Crystal; Space group; measured; Functional; Volume [Å³/atom]
pyrite-type MgTe2; Pa-3; volume 28.89 Å³/atom (diffraction); r²SCAN+rVV10; 29